rhombohedral Sc₅C₂ in R3̄m; r²SCAN; cell volume per atom 18.8 Å^3/atom
orthorhombic GaFeB in Cmmm; r²SCAN; cell volume per atom 11.0 Å^3/atom
B-type Sm₂O₃; r2SCANh; cell volume per atom 14.9 Å^3/atom [lab value: volume = 14.97 Å³/atom (diffraction)]
triclinic BeMg₂SiBPN₆ in P1; r²SCAN; cell volume per atom 8.9 Å^3/atom
monoclinic Bi₄O₆S₄ in Cm; r2SCAN+rVV10; cell volume per atom 18.8 Å^3/atom
tetragonal RuTiSrNaO₆ in I4̄; r²SCAN; cell volume per atom 11.5 Å^3/atom
tetragonal ThCr₂O₄ in I4₁/a; r2SCAN+U; cell volume per atom 12.5 Å^3/atom
monoclinic Ga₂GeTe₄ in Cm; r2SCAN+rVV10; cell volume per atom 30.7 Å^3/atom
tetragonal RuCrO₄ in I4₁md; r2SCAN+U; cell volume per atom 10.2 Å^3/atom
triclinic GeV₂S₇ in P1̄; r2SCAN+rVV10; cell volume per atom 24.0 Å^3/atom
orthorhombic HfP₂S₆ in Fdd2; r²SCAN; cell volume per atom 27.7 Å^3/atom
RbNbO3 in P4mm; r²SCAN; cell volume per atom 16.2 Å^3/atom [lab value: RbNbO3 (P-1): volume = 17.27 Å³/atom (diffraction)]